When NbTaY2Si2 (P-4m2, No. 115) is calculated with PBEsol (remark: without LO-TO splitting), the highest Γ-point phonon frequency is 319 1/cm. We ran MACE-MPA-0 (machine-learned potential) on LiCsTe (P-6m2, No. 187) (remark: without LO-TO splitting) and found that its highest Γ-point phonon frequency is 292 1/cm. We ran r²SCAN on ZnHg2SnS4 (I-42m, No. 121) (remark: without LO-TO splitting) and found that its highest Γ-point phonon frequency is 295 1/cm. When Co2RuSi2 (I4/mmm) (+1% biaxial strain in the (001) plane) is calculated with HSE06 (remark: without LO-TO splitting), the highest Γ-point phonon frequency is 556 1/cm. We ran r²SCAN on Zn3CdSe4 (R3m, No. 160) (-1.2% biaxial strain in the (11-20) plane) (remark: without LO-TO splitting) and found that its highest Γ-point phonon frequency is 241 1/cm. When rutile-type ruthenium oxide (-0.75% biaxial strain in the (001) plane) is calculated with r²SCAN (remark: without LO-TO splitting), the highest Γ-point phonon frequency is 730 1/cm. Measurements on unstrained RuO2 (rutile, P42/mnm) find a highest zone-centre phonon of 716 cm⁻¹ (single crystal, B2g, highest of Raman-active modes only, Raman scattering). When NiFeTi4 (P4/mmm, No. 123) is calculated with HSE12 (remark: without LO-TO splitting), the highest Γ-point phonon frequency is 359 1/cm. When Ga6P2As3Sb (P-4m2) is calculated with PBEsol (remark: without LO-TO splitting), the highest Γ-point phonon frequency is 351 1/cm. When Ti3TaS4Se4 (P3m1, No. 156) is calculated with r²SCAN+D3(BJ) (remark: without LO-TO splitting), the highest Γ-point phonon frequency is 378 1/cm. We ran PBEsol on HgTe (P63/mmc) (remark: without LO-TO splitting) and found that its highest Γ-point phonon frequency is 98 1/cm. As measured, HgTe (zinc blende, F-43m) has a highest zone-centre phonon of 116 cm⁻¹ (film, 1.5 K, resonant Raman scattering). When Al4S4TeSe (Imm2) is calculated with r²SCAN (remark: without LO-TO splitting), the highest Γ-point phonon frequency is 494 1/cm. When In2CdSiN4 (I-42m, No. 121) (at 15 GPa) is calculated with HSE06 (remark: without LO-TO splitting), the highest Γ-point phonon frequency is 874 1/cm. When FeMoHf2 (Fm-3m, No. 225) is calculated with HSEsol (remark: without LO-TO splitting), the highest Γ-point phonon frequency is 194 1/cm. When KVOBr3Cl (P1) (-0.75% biaxial strain in the (001) plane) is calculated with PBEsol (remark: without LO-TO splitting), the highest Γ-point phonon frequency is 944 1/cm. We ran MACE-MPA-0+D3(BJ) (machine-learned potential) on Ga3InTe3S (P3m1, No. 156) (at 2 GPa) (remark: without LO-TO splitting) and found that its highest Γ-point phonon frequency is 273 1/cm. When Cu4SnP10 (R3m) is calculated with PBEsol (remark: without LO-TO splitting), the highest Γ-point phonon frequency is 494 1/cm. We ran EAM (force field) on CoZrMg (Cmcm, No. 63) (at 3 GPa) (remark: doubtful: it relaxed to a cell whose proportions differ from the given one's by over 8%; without LO-TO splitting) and found that its highest Γ-point phonon frequency is 360 1/cm. When GaPd2La (R-3m, No. 166) is calculated with HSE06 (remark: without LO-TO splitting), the highest Γ-point phonon frequency is 185 1/cm. When WCd2MgN4 (I-42m, No. 121) is calculated with r²SCAN (remark: without LO-TO splitting), the highest Γ-point phonon frequency is 887 1/cm. We ran r²SCAN on α-cristobalite germanium oxide (-0.5% biaxial strain in the (100) plane) (remark: without LO-TO splitting) and found that its highest Γ-point phonon frequency is 947 1/cm. When unstrained GeO2 (rutile, P42/mnm) is measured, the highest zone-centre phonon is 870 cm⁻¹ (single crystal, nonpolarized backscattering Raman). When W2InYO8 (P-3m1, No. 164) is calculated with PET-OMat-S (machine-learned potential) (remark: without LO-TO splitting), the highest Γ-point phonon frequency is 942 1/cm. When Cd4S2SeTe (Amm2, No. 38) is calculated with PBEsol (remark: without LO-TO splitting), the highest Γ-point phonon frequency is 264 1/cm. When orthorhombic lanthanum gallium oxide (Pnma, No. 62) (+3.6% shear strain between [100] and [010]) is calculated with PBEsol (remark: without LO-TO splitting), the highest Γ-point phonon frequency is 687 1/cm. We ran r²SCAN on GaPOS3 (P1, No. 1) (-2.4% uniaxial strain along [001]) (remark: without LO-TO splitting) and found that its highest Γ-point phonon frequency is 973 1/cm. When SnZnCuNaSe4 (I-4, No. 82) is calculated with PBEsol (remark: without LO-TO splitting), the highest Γ-point phonon frequency is 226 1/cm. We ran PBEsol on In5As3SO2 (Pmm2, No. 25) (remark: without LO-TO splitting) and found that its highest Γ-point phonon frequency is 498 1/cm. When HfSnPt2Se8 (P2/m) (-2.4% uniaxial strain along [100]) is calculated with r²SCAN+D3(BJ) (remark: without LO-TO splitting), the highest Γ-point phonon frequency is 249 1/cm. We ran HSE06 on MgSr3N (Pm-3m, No. 221) (remark: without LO-TO splitting) and found that its highest Γ-point phonon frequency is 195 1/cm. When Cu2HgSiS4 (Pc) (+1.5% shear strain between [001] and [010]) is calculated with HSE06 (remark: without LO-TO splitting), the highest Γ-point phonon frequency is 526 1/cm. When Al4CdRu3 (Pmmm, No. 47) is calculated with PET-MAD-S 1.6 (machine-learned potential) (remark: without LO-TO splitting), the highest Γ-point phonon frequency is 383 1/cm. When Cs2AgBiCl6 double perovskite (Fm-3m) is calculated with PBEsol (remark: without LO-TO splitting), the highest Γ-point phonon frequency is 273 1/cm. When it is measured, the highest zone-centre phonon is 280 cm⁻¹ (single crystal, Raman spectroscopy at 532 nm). When InTi2 (Cmcm, No. 63) is calculated with r²SCAN (remark: without LO-TO splitting), the highest Γ-point phonon frequency is 271 1/cm.